Simulation summary

monoclinic RbNaCuP (P2_1/m), neutral V_P center, 32-atom supercell; DD-r2SCANH; calculated largest spacing between adjacent energy levels near the Fermi level 0.859 eV; total magnetization of the cell 1 Bohr magnetons
In8Sn3 (C2/m); HSE06; calculated bandgap 0.00 eV
pyrite-type MgO2, Al_Mg center, 1 out of 16; HLE17; calculated largest spacing between adjacent energy levels near the Fermi level 3.340 eV; calculated gap between the highest occupied and lowest unoccupied levels 0.000 eV; vs observed: MgO2 (Pa-3): optical gap 4.41 eV (nanostructure, UV-Vis absorption)
tetragonal CaAl2Te4(100) surface (I422), 16.0 Å thin film; HSE06; avg. NN distance rNN 2.724 angstrom; film thickness measured between the outermost atomic centers 15.32 angstrom; shortest interatomic distance d_min 2.612 angstrom
rhombohedral In6GaP3As4 (R3m); GGA-PBEsol; ΔHf -0.21 eV atom⁻¹
ω-Ti, Pd_Ti center (11-fold site), 1 out of 36; r²SCAN; unit-cell parameter a 4.559 angstrom; length of lattice vector c 2.827 angstrom; ⟨d⟩ from the doped site to its 11 NNs 2.885 angstrom; relative change in volume per atom -0.299 %
Cd2Hg3STe4 (Cm), neutral Te vacancy (site 4 of 4), 30-atom cell, from the pure elements; SCAN+rVV10 (remark: doubtful: it includes the strain energy of another functional's geometry); formation energy E_f 1.12 eV
tetragonal ordered Ga0.4Al0.6N(001) surface (I4/mmm), 10.3 Å thin film; optPBE-vdW; electron affinity 2.87 eV
orthorhombic Sr2CdO3 (Immm); PBEsol+U+D3(BJ); calculated largest spacing between adjacent energy levels near the Fermi level 1.835 eV; calculated gap between the highest occupied and lowest unoccupied levels 1.835 eV
AlB2-type TaB2 (P6/mmm), Br_B center, 1 out of 16; r²SCAN; substitution energy E_sub 8.80 eV
cubic Hf3Au2Al (Fd-3m), Ag_Au center, 1 out of 8; r²SCAN; unit-cell parameter a 12.24 angstrom; ⟨d⟩ from the doped site to its 12 NNs 2.894 angstrom; relative change in volume per atom 0.054 %
monoclinic Ag2MnCr2S6(010) surface (C2/m), 5.1 Å thin film; HISS (remark: doubtful: the result may owe much to the strain of another method's geometry); E_vac − E_VBM 5.79 eV
rock-salt SnTe (Fm-3m), N substituting for Te, 1 in 16; LDA; substitution energy E_sub 1.94 eV
cubic VIr3 (Pm-3m), Ti_V center, 1 out of 8; r²SCAN; unit-cell parameter a 3.815 angstrom; ⟨d⟩ from the doped site to its 12 NNs 2.721 angstrom; relative change in volume per atom 0.407 %
Rh3Ga, (111) film, approximately 13 Å thick, with Al on the outermost Ga sites; HSE12s; mean density of states in a window of roughly ±0.2 eV centred on EF 0.627 states/eV per atom
orthorhombic Sc6Ru5Sn(001) surface (Immm), 13.5 Å thin film; GGA-PBEsol; E_surf 2.21 J/m^2